First-principles data

crystal & space group & system & functional & remark & result & experiment \\
\hline
hexagonal Mg2Ni & P6222 & - & MACE-MPA-0 (machine-learned potential) & - & atomic volume 17.3 Å³/atom & volume 17.25 Å³/atom (diffraction) \\
C$_6$H$_3$Cl$_2$NO$_2$ & P2$_1$/m & at a pressure of 2 GPa & r2SCAN+D3(BJ) & doubtful: two programs disagree under rVV10 & directionally averaged hole effective mass (harmonic mean) 3.668 mₑ & - \\